First-principles data

rhombohedral CuGePS [R3m, no. 160] was studied in PBEsol+SOC, where its calculated energy gap equals 0.0 eV. Within HSE03, tetragonal SrLiN [P4$_{2}$/mmc, no. 131] is found to have a calculated energy gap of 1.0 eV. trigonal Zr$_{2}$HfS$_{6}$ [P$\bar{3}$1m, no. 162] was studied in GW (G₀W₀@HSE06), where its calculated energy gap equals 2.0 eV. tetragonal Mo$_{5}$TiSi$_{4}$ [P4/mmm, no. 123] was studied in HSEsol, where its calculated energy gap equals 0.0 eV. Lu [P63/mmc] (+3% biaxial strain in the (11-20) plane) was studied in HSE12, where its calculated energy gap equals 0.0 eV. Measurements on unstrained Lu (P63/mmc) find a band gap of 0 eV (a metal, no gap). Within HSE06, monoclinic ordered AlSb$_{0.6}$As$_{0.4}$ [Cm, no. 8] (+1.5% biaxial strain in the (001) plane) is found to have a calculated energy gap of 1.7 eV. cubic AuCa$_{2}$As [Fm$\bar{3}$m, no. 225] was studied in revM11, where its calculated energy gap equals 3.8 eV. monoclinic ZnPSeS$_{2}$ [C2/m, no. 12] was studied in r²SCAN+D3(BJ), where its calculated energy gap equals 2.2 eV. Within r²SCAN+SOC, trigonal ZrLiSe$_{2}$ [P$\bar{3}$m1, no. 164] (-0.75% uniaxial strain along [0001]) is found to have a calculated energy gap of 0.0 eV. orthorhombic Ag$_{4}$HfMg [Cmmm, no. 65] (at 3 GPa) was studied in HSE03, where its calculated energy gap equals 0.0 eV. monoclinic GaIn$_{6}$As$_{3}$Sb$_{4}$ [Cm, no. 8] (at 4 GPa) was studied in r2SCAN (remark: doubtful: the gap is so narrow that the bands may be crossed or inverted), where its calculated energy gap equals 0.1 eV. Within N12, monoclinic ordered Cd$_{0.6}$Zn$_{0.2}$Hg$_{0.2}$Se$_{0.6}$Te$_{0.4}$ [Cm, no. 8] is found to have a calculated energy gap of 0.0 eV. Within r2SCAN, SbRuO3 [R3c] is found to have a calculated energy gap of 0.0 eV. tetragonal Al$_{2}$BaSi$_{2}$ [I4/mmm, no. 139] was studied in LDA, where its calculated energy gap equals 0.0 eV. Within HSE06, Zn3SSeTe [Cm] is found to have a calculated energy gap of 2.1 eV. hexagonal MoW$_{5}$N$_{6}$ [P$\bar{6}$2m, no. 189] was studied in r2SCAN, where its calculated energy gap equals 0.0 eV. Pb2SeTe [Pmm2] (+0.8% uniaxial strain along [010]) was studied in HISS, where its calculated energy gap equals 0.9 eV. Experimentally, unstrained PbSe0.5Te0.5 (alloy, Fm-3m) has a band gap of 0.3 eV (300 K, optical gap). chalcopyrite InCuS$_{2}$ [I$\bar{4}$2d, no. 122] was studied in mBJ, where its calculated energy gap equals 0.7 eV. Experiment gives it a band gap of 1.5 eV (chalcopyrite). tetragonal WNa$_{2}$O$_{4}$ [I$\bar{4}$2m, no. 121] was studied in HSE06, where its calculated energy gap equals 6.3 eV. Within HSE06, Pt5AuIn2 [I4/mmm] is found to have a calculated energy gap of 0.0 eV. Within r²SCAN+D3(BJ)-ATM, monoclinic ordered YInSe$_{2.5}$S$_{0.5}$ [Cm, no. 8] is found to have a calculated energy gap of 0.8 eV. Within B3LYP, tetragonal TlKH$_{2}$I$_{4}$ [I422, no. 97] is found to have a calculated energy gap of 4.2 eV. Within LDA, C54 TiGe$_{2}$ [Fddd, no. 70] (-0.5% uniaxial strain along [001]) is found to have a calculated energy gap of 0.0 eV. In the lab, unstrained TiGe2 (Fddd) shows a band gap of 0 eV (metallic, no gap). Within PBEsol, trigonal Pt$_{3}$Ti$_{2}$ZrSi$_{3}$ [P3m1, no. 156] (+2% biaxial strain in the (0001) plane) is found to have a calculated energy gap of 0.8 eV. tetragonal GaCu$_{2}$CaSi [I4mm, no. 107] was studied in AM05, where its calculated energy gap equals 0.0 eV. cubic W$_{2}$TiTa [Fm$\bar{3}$m, no. 225] was studied in LDA, where its calculated energy gap equals 0.0 eV. monoclinic Tl$_{2}$AsPF$_{8}$ [C2, no. 5] was studied in DSH+SOC, where its calculated energy gap equals 7.0 eV. Within LDA, orthorhombic CrMg$_{2}$SO$_{8}$ [Amm2, no. 38] is found to have a calculated energy gap of 2.6 eV. Within r2SCAN, rhombohedral ordered Hg$_{0.5}$Cd$_{0.5}$S$_{0.5}$Te$_{0.5}$ [R3m, no. 160] is found to have a calculated energy gap of 0.0 eV. Within r²SCAN+D3(BJ), monoclinic Pt$_{3}$TeS$_{2}$Se$_{3}$ [Cm, no. 8] (-3% uniaxial strain along [010], other dimensions held) is found to have a calculated energy gap of 0.0 eV. Within HSE06, layered hexagonal MoMgN$_{2}$ (+2.4% biaxial strain in the (11-20) plane, other dimensions held) is found to have a calculated energy gap of 1.2 eV. orthorhombic Al$_{2}$GaAgIr$_{2}$Ti$_{3}$ [Amm2, no. 38] was studied in HSE06, where its calculated energy gap equals 0.0 eV.